Q: What does r²SCAN give for Y2Pt3Si (Pmmn)?
A: The theoretical density is 11.06 g/cm3, the E_compound − E_competing phases is 57 meV atom⁻¹, the atomisation energy per atom is 6.24 eV atom⁻¹ and the N(EF) is 0.61 per eV per atom.

Task: estimate the r²SCAN result for gadolinium diboride (Fd-3m).
Answer: incompressibility 138 GPa

Task: estimate the r²SCAN result for NaSr2LaTe4 (P2/m).
Answer: formation energy from the elements -1.83 eV atom⁻¹

Q: What does r²SCAN give for Gd2MgGe2 (P4/mbm)?
A: The maximum on-site magnetic moment is 7.15 μ_B, the saturation magnetisation μ_0M_s is 0.00 T, the Fermi-level spin polarization magnitude is 0.0 % and the energy of the lowest non-ferromagnetic order relative to the ferromagnetic state is -25 meV per magnetic atom.

Q: What does r2SCAN+rVV10 give for CsSrBi (F-43m)?
A: The theoretical density is 4.69 g/cm3, the E_compound − E_competing phases is 242 meV atom⁻¹ and the atomisation energy per atom is 2.42 eV atom⁻¹.

Task: estimate the r2SCAN+U result for NiCo3O4 (Pmn21).
Answer: theoretical density 5.25 g/cm3 and E_compound − E_competing phases 80 meV atom⁻¹

Task: estimate the r²SCAN result for LiAl(CN2)2 (R-3m).
Answer: theoretical density 2.43 g/cm3 and atomisation energy per atom 5.52 eV atom⁻¹

Q: What does r²SCAN give for LiAg3SeS (P-6m2)?
A: The formation energy from the elements is -0.41 eV atom⁻¹.

Q: What does GGA-PBE give for Zr2FeCoSb2 (P-4m2)?
A: The formation energy from the elements is -0.60 eV atom⁻¹.

Task: estimate the r²SCAN result for Mn5Co2Ga (Pmn21).
Answer: maximum on-site magnetic moment 3.52 μ_B, saturation magnetisation μ_0M_s 0.00 T, Fermi-level spin polarization magnitude 0.0 % and energy of the lowest non-ferromagnetic order relative to the ferromagnetic state -102 meV per magnetic atom

Q: What does r²SCAN give for lithium antimonate (C2/m)?
A: The mean atomic volume is 11.6 Å3/atom.
In experiments on LiSbO3 (Pnna), the volume is 10.78 Å³/atom (diffraction).

Q: What does HSE give for Cs2RbI3 (I4/mmm)?
A: The calculated E_gap is 4.83 eV.